| Formula | Space group | System | Theory | Remark | Result | expt. |
|---|---|---|---|---|---|---|
| VS2 | - | sheet | LDA | doubtful | electron work function 6.23 eV | - |
| KLiTaNbO6 | R3 | 2 + 2 superlattice | GGA-PBE | doubtful: the result may have an error that comes from the set-up or the analysis | conduction-band effective mass 0.94 m_e | - |
| Bi1 Sb1 Te3 | - | 2D sheet | HSE | - | calculated direct band gap 1.375 eV | - |
| Fe4 Sb2 Se1 Te1 | P-6m2, #187 | 2/2 superlattice | r²SCAN | - | D(E) averaged from about 0.4 eV below to about 0.4 eV above E_F 0.851 states/eV per atom; spin polarisation of the electronic states near the Fermi level -45.59 %; maximum atom-resolved spin moment 2.474 μ_B | - |
| C2 N4 Nb3 Ta3 | Pmm2, #25 | 1/1 superlattice | GGA-PBE | doubtful: it includes the strain energy of another functional's geometry | enthalpy of formation -0.87 eV atom⁻¹ | - |
| ceria (cerium(IV) oxide) | - | - | GGA-PBEsol | - | a-axis length 5.405 Å; mass density 7.241 g/cm³; average distance from each atom to its closest neighbor 2.340 Å; mean Ce–neighbor distance (8 nearest neighbors) 2.340 Å | a = 5.409 Å (polycrystal, Powder X-ray diffraction), density 7.3 g/cm³ (given as specific gravity) |
| ordered PbSe0.5Te0.5 | R-3m, #166 | - | PW91 | - | calculated bandgap energy 0.48 eV | PbSe0.5Te0.5 (alloy, Fm-3m): band gap 0.3 eV (300 K, optical gap) |
| Co1 Ge2 La1 Ni1 | P4/nmm, #129 | 1/1 superlattice | GGA-PBE | doubtful | net magnetization 0.15 μ_B/atom | - |
| Pb2 S2 Se1 Sn2 Te1 | Pm, #6 | 4/4 superlattice | WC | doubtful: the cells may differ in a second way, such as a distortion that only some of them made, so their differences needn't come from the stated change | calculated bandgap energy 0.00 eV | - |
| Al4 Co2 Ir1 Ni1 | P4/mmm, #123 | 2/2 superlattice | GGA-PBE | - | D(E) averaged from about 0.4 eV below to about 0.4 eV above E_F 0.479 states/eV per atom | - |
| zinc-blende gallium(III) arsenide | - | - | GGA-PBEsol | - | mean atomic volume 22.7 Å^3/atom | volume 22.59 Å³/atom (diffraction) |
| Cd1 Hg2 S4 Zn1 | Pm, #6 | 2/2 superlattice | GGA-PBEsol | - | mass density 6.215 g/cm³; average distance from each atom to its closest neighbor 2.441 Å; a-axis length 7.033 Å; cell length b 4.044 Å; length of lattice vector c 13.29 Å; conventional unit cell angle β 90.20 degrees | - |
| YAlSi | Cmcm | - | LDA | - | D(E) averaged from about 0.4 eV below to about 0.4 eV above E_F 0.292 states/eV per atom | - |
| tin(IV) sulfide | - | 2D sheet, double layer, interlayer rotation 180°, S–S eclipsed across the interface | PBE+D3(BJ) | - | EA 5.27 eV | - |
| cadmium(II) chloride | - | 2D sheet, double layer, interlayer rotation 180°, Cl–Cl eclipsed across the interface | PBE+D3(BJ) | - | a-axis length 3.831 Å; average distance from each atom to its closest neighbor 2.650 Å; thickness between the outermost atoms 9.459 Å; interlayer separation d (center to center) 6.539 Å | - |
| Pt2 S1 Se1 Te2 | P3m1, #156 | 2/2 superlattice | PBE+D3(BJ) | - | mass density 9.986 g/cm³; average distance from each atom to its closest neighbor 2.577 Å; a-axis length 3.877 Å; length of lattice vector c 19.33 Å; mean Se–neighbor distance (3 nearest neighbors) 2.576 Å; mean S–neighbor distance (3 nearest neighbors) 2.511 Å | - |
| Co2 Ge2 La1 | I4/mmm, #139 | - | vdW-DF-C09 | - | calculated bandgap energy 0.00 eV | - |
| Cd1 I1 Mn1 P1 | P3m1, #156 | - | LDA | - | D(E) averaged from about 0.4 eV below to about 0.4 eV above E_F 0.552 states/eV per atom; spin polarisation of the electronic states near the Fermi level -11.55 %; maximum atom-resolved spin moment 3.458 μ_B | - |
| V2TaNbO8 | P-4m2 | 1 + 1 superlattice | PBE+U | - | net magnetization 0.33 μ_B/atom | - |
| Ge1 La1 Pt2 Si1 | P4/nmm, #129 | - | GGA-PBE | - | calculated bandgap energy 0.00 eV | - |
| Mg2TlInH6 | P4/mmm | 1 + 1 superlattice | r²SCAN | - | calculated bandgap energy 0.28 eV | - |
| Hg1 S4 Si1 Zn1 | I-4, #82 | - | GGA-PBEsol | - | directionally averaged hole effective mass (harmonic mean) 0.712 m_e | - |
| Mo1 S1 Te1 | P63mc, #186 | - | HSE06@PBE | - | calculated bandgap energy 0.73 eV | - |
| Mn2 S2 Se1 Te1 | P2/m, #10 | 2/2 superlattice | rev-vdW-DF2 | - | mean Se–neighbor distance (3 nearest neighbors) 2.472 Å; mean Te–neighbor distance (3 nearest neighbors) 2.646 Å | - |